Within rev-vdW-DF2, Ge3Sn3N8 (P-6) is found to have a volume of 14.7 Å³/atom.

Within PET-MAD-S 1.6 (machine-learned potential), Cs2Pt3S4 (Fmmm) is found to have a volume of 27.6 Å³/atom. Experiment gives it a volume of 26.22 Å³/atom (diffraction).

Within GFN1-xTB (tight binding), Ga5AlP2NAs3 (Pm) is found to have a volume of 21.1 Å³/atom.

Within PET-MAD-S 1.6 (machine-learned potential), Pb3SeTe2 (No. 164) is found to have a volume of 33.3 Å³/atom.

Within DFT (LDA), β-indium monoselenide is found to have a volume of 28.1 Å³/atom.

Within SevenNet-0 (machine-learned potential), CaAl2SnO6 (No. 148) is found to have a volume of 12.7 Å³/atom.

SnPbSi4Ge6 (No. 8) was studied in DFT-PBE, where its volume equals 24.8 Å³/atom.

Within DFT-r2SCAN, Pd4Sb4TeSe3 (R3) is found to have a volume of 22.4 Å³/atom.

Within SevenNet-0 (machine-learned potential), Te2TiO6 (No. 14) is found to have a volume of 17.6 Å³/atom.

Within DFT-PBE, Hf2NbTi2C5 (No. 44) is found to have a volume of 11.4 Å³/atom.

Cd4Hg2SeSTe4 (No. 5) was studied in PET-MAD-S 1.6 (machine-learned potential), where its volume equals 32.6 Å³/atom.

Within Stillinger-Weber (force field), CdZnSe2 (R3m) is found to have a volume of 25.1 Å³/atom.